Relaxed structures from a DFT study of Ba on As's site in As2Se3 (C2/m)

They can include metastable forms and reference structures, such as a clean host or a free molecule. Learned potentials proposed many of the starting structures, and made any amorphous part.

A periodic cell (19 As, 1 Ba and 30 Se atoms, charge +1), relaxed in DD-RSH-CAM:
50
Lattice="-0.8078 0 9.4708 6.8407 -9.333 0.0162 6.8407 9.333 0.0162" pbc="T T T"
Se 5.138 -5.731 0.061
Se 11.863 -0.066 0.333
Se 4.912 5.7 0.276
Se 5.014 -2.254 0.596
As 9.523 0 1.247
As 2.627 -1.838 1.258
As 9.366 3.519 1.304
As 9.354 -3.655 1.377
As 2.577 1.953 1.42
Se 5.534 2.834 1.391
Se 7.26 -7.439 2.596
Se 6.999 -3.805 2.67
Se 7.117 -0.058 2.724
Se 7.237 3.582 2.747
Se 10.206 -1.979 3.13
Se 3.541 0.049 3.149
Se 10.391 1.745 3.106
Se 7.176 7.456 3.062
Se 3.258 3.771 3.248
Se 3.426 -3.847 3.423
As 7.981 -1.937 4.025
As 7.887 -5.643 4.164
As 1.462 0.012 4.33
As 8.304 1.526 4.258
As 8.198 5.951 4.617
As 4.55 -5.34 5.089
As 4.755 -1.835 5.102
As 4.754 1.937 5.088
As 11.732 -0.134 5.366
As 4.846 5.518 5.437
Se 9.397 -0.173 6.046
Se 2.469 -1.7 6.107
Se 5.972 0.024 6.205
Se 2.633 1.802 6.168
Se 9.371 3.63 6.302
Se 9.429 -3.906 6.45
Se 5.676 -3.614 6.48
Se 5.82 3.657 6.62
Se 5.721 -7.67 6.725
Se 5.752 7.374 6.804
As 10.397 1.861 7.967
As 3.381 -3.831 8.338
As 10.156 -1.813 8.259
As 3.22 3.932 8.254
Ba 4.313 0.612 8.758
Se 7.777 -5.625 9.124
Se 7.772 -1.835 9.165
Se 7.793 1.816 9.203
Se 7.872 5.537 9.205
Se 1.099 -0.037 9.312

A periodic cell (19 As, 1 Ba and 30 Se atoms, charge -1), relaxed in DD-RSH-CAM:
50
Lattice="-0.8078 0 9.4708 6.8407 -9.333 0.0162 6.8407 9.333 0.0162" pbc="T T T"
Se 4.907 -5.739 0.245
Se 11.812 -0.001 0.233
Se 4.899 5.738 0.247
Se 5.052 -2.369 0.736
Se 5.049 2.37 0.734
As 9.459 -0.001 1.253
As 9.403 -3.711 1.359
As 2.693 -1.845 1.353
As 2.688 1.848 1.355
As 9.408 3.706 1.354
Se 7.123 -0.001 2.588
Se 7.074 -3.822 2.822
Se 7.081 3.823 2.817
Se 7.096 -7.482 2.937
Se 7.097 7.478 2.94
Se 10.255 -1.858 3.094
Se 10.259 1.854 3.093
Se 3.502 0.001 3.205
Se 3.391 -3.841 3.299
Se 3.384 3.839 3.287
As 8.069 -1.843 4.038
As 8.07 1.84 4.033
As 1.294 -0.002 4.228
As 8.067 -5.63 4.299
As 8.069 5.628 4.301
As 4.747 -2.005 5.109
As 4.756 2.003 5.117
As 4.726 -5.603 5.379
As 11.687 -0.001 5.441
As 4.732 5.605 5.385
Se 6.109 0.001 5.926
Se 9.396 0 6.101
Se 2.654 -1.855 6.211
Se 2.658 1.857 6.21
Se 9.36 -3.723 6.306
Se 9.361 3.724 6.314
Se 5.78 -3.765 6.621
Se 5.78 3.766 6.631
Se 5.695 -7.481 6.818
Se 5.696 7.478 6.818
As 10.094 -1.83 8.14
As 10.103 1.829 8.138
As 3.336 -3.795 8.277
Ba 4.286 0 8.309
As 3.332 3.791 8.278
Se 7.854 -5.653 9.176
Se 7.735 -1.852 9.183
Se 7.739 1.856 9.186
Se 7.859 5.647 9.175
Se 1.226 -0.004 9.296

A periodic cell (20 As and 30 Se atoms), relaxed in DD-RSH-CAM:
50
Lattice="-0.8078 0 9.4708 6.8407 -9.333 0.0162 6.8407 9.333 0.0162" pbc="T T T"
Se 5.088 -5.538 0.229
Se 11.927 0.056 0.318
Se 5.018 1.84 0.298
Se 5.074 5.59 0.344
Se 4.983 -1.868 0.364
As 9.628 -3.697 1.314
As 2.682 1.955 1.316
As 2.715 -1.78 1.422
As 9.591 0.024 1.36
As 9.366 3.746 1.444
Se 7.111 -7.388 2.693
Se 7.104 -3.704 2.7
Se 7.151 -0.049 2.673
Se 7.193 3.668 2.714
Se 7.155 7.57 2.929
Se 3.479 0.079 3.169
Se 3.447 3.746 3.188
Se 3.515 -3.683 3.276
Se 10.328 -1.91 3.267
Se 10.295 1.825 3.341
As 8.05 -5.548 4.063
As 8.065 -1.876 4.069
As 1.271 0.137 4.134
As 8.027 1.847 4.079
As 8.284 5.895 4.421
As 4.751 -1.861 5.305
As 4.729 -5.572 5.387
As 11.614 0.026 5.391
As 4.863 5.607 5.422
As 4.834 1.875 5.457
Se 2.458 -1.806 6.115
Se 2.606 1.913 6.324
Se 9.365 3.729 6.336
Se 9.484 -3.731 6.351
Se 9.434 -0.028 6.362
Se 5.732 -7.429 6.729
Se 5.691 -3.669 6.7
Se 5.834 7.483 6.719
Se 5.726 -0.052 6.752
Se 5.828 3.736 6.789
As 3.374 3.817 8.147
As 10.247 -1.773 8.177
As 10.248 1.932 8.244
As 3.299 -3.799 8.277
As 3.336 0.078 8.291
Se 7.919 -5.545 9.166
Se 7.952 -1.818 9.2
Se 1.018 0.019 9.256
Se 7.9 1.862 9.295
Se 7.819 5.544 9.338
